Calculated properties

crystal, space group, case, method, remark, result, experimental value
SrCaNCl, R3m, -, LDA, -, theoretical smallest direct gap 1.981 eV, -
CaS, "P63/mmc, hexagonal", +0.5% uniaxial strain along [11-20], BEEF-vdW, -, theoretical smallest direct gap 2.974 eV, "unstrained CaS (NaCl type, Fm-3m): smallest direct gap = 5.34 eV (single crystal, 2 K, direct gap at X point)"
Ti3Pt3SnSi2, "Imm2, orthorhombic", -, HSE, -, theoretical smallest direct gap 1.708 eV, -
Ba4P2O, "Cmce, orthorhombic", -, r²SCAN, -, theoretical smallest direct gap 1.279 eV, -
ordered Mg0.25Cd0.75S0.5Se0.5, "R3m, rhombohedral", "+2% biaxial strain in the (0001) plane, other dimensions held", DSH, -, theoretical smallest direct gap 1.575 eV, -
CuGaSiSe4, "I-4, tetragonal", -, HISS, -, theoretical smallest direct gap 3.106 eV, -
LiBaAs, P-6m2, -, HSE, -, theoretical smallest direct gap 1.246 eV, -
SnSi4O9, "C2, monoclinic", on the lattice of SnGe4O9, DD-RSH-CAM, -, theoretical smallest direct gap 6.576 eV, -
InAl2N3, "Imm2, orthorhombic", +2.4% biaxial strain in the (001) plane, HSE, -, theoretical smallest direct gap 2.970 eV, -
MgZrN2, "I41/amd, tetragonal", "-3% biaxial strain in the (001) plane, other dimensions held", revM11, -, theoretical smallest direct gap 6.725 eV, -
Fr2KScI6, Fm-3m, on the lattice of Fr2KYI6, HSE, -, theoretical smallest direct gap 3.546 eV, -
rutile SnO2, "P42/mnm, tetragonal", "-3% uniaxial strain along [001], other dimensions held", DD-RSH-CAM, -, theoretical smallest direct gap 4.556 eV, "unstrained SnO2 (P42/mnm): band gap = 3.6 eV (300 K, optical)"
K2PbSe2O8, "R-3m, rhombohedral", -, GLLB-SC, -, theoretical smallest direct gap 6.653 eV, -
NaLuBi2O6, "R3, rhombohedral", -, HSE, -, theoretical smallest direct gap 1.800 eV, -
BaSr5Si2O10, Fmm2, -3.6% biaxial strain in the (001) plane, GGA-PBEsol, -, theoretical smallest direct gap 3.602 eV, -
Y2O2Se, "P-3m1, trigonal", -, GGA-PBEsol, -, theoretical smallest direct gap 2.368 eV, -
FrLuSe2, "R-3m, rhombohedral", -0.8% biaxial strain in the (10-10) plane, r²SCAN+SOC, -, theoretical smallest direct gap 2.348 eV, -
RbAgSe, "P63/mmc, hexagonal", on the lattice of RbAgS, r²SCAN, -, theoretical smallest direct gap 0.626 eV, -
rock-salt CdS, "Fm-3m, cubic", -, SCAN0, -, theoretical smallest direct gap 3.749 eV, CdS (P63mc): band gap = 2.4 eV (bulk)
CuAgZnGeS4, "I-4, tetragonal", +3.38% shear strain between [110] and [001], HISS, -, theoretical smallest direct gap 2.247 eV; energy relative to the unstrained cell 2.752 meV/atom; shear stress 1.304 GPa, -
Li2MgTiSe4, "P2/m, monoclinic", -, HSE, -, theoretical smallest direct gap 0.690 eV; hole mass (harmonic mean over directions) 0.354 m_e, -
elpasolite Cs2LiLaCl6, "Fm-3m, cubic", -, SCAN, -, theoretical smallest direct gap 5.390 eV, -
LiYTe2, I41/amd, -, mBEEF, -, theoretical smallest direct gap 1.533 eV, -
Cs3RbAu2P2, Pm, -1.5% biaxial strain in the (001) plane, LDA, -, theoretical smallest direct gap 0.680 eV, -
HgBe4S5, "I-4m2, tetragonal", -3% uniaxial strain along [110], GGA-PBEsol, -, theoretical smallest direct gap 2.000 eV, -
Sr2AuN, "R-3m, rhombohedral", -, r²SCAN, -, theoretical smallest direct gap 0.778 eV, -
ordered Si0.5Sn0.5, "Cm, monoclinic", at 3 GPa, HSE, doubtful, theoretical smallest direct gap 0.474 eV, -
MgZn3Se3Te, Amm2, -3% biaxial strain in the (001) plane, LDA, -, theoretical smallest direct gap 1.007 eV, -
TlTeH, "P-1, triclinic", "+1.6% biaxial strain in the (100) plane, other dimensions held", r²SCAN+rVV10, -, theoretical smallest direct gap 0.648 eV, -
Ba2SeTe, P4/mmm, -, LDA, -, theoretical smallest direct gap 1.414 eV, -
Cu2ZnSnS4, "I-4, tetragonal", +1.2% biaxial strain in the (001) plane, revPBE0, -, theoretical smallest direct gap 1.963 eV, -
Zn2ZrO4, C2/m, -, DD-RSH-CAM, -, theoretical smallest direct gap 6.056 eV, -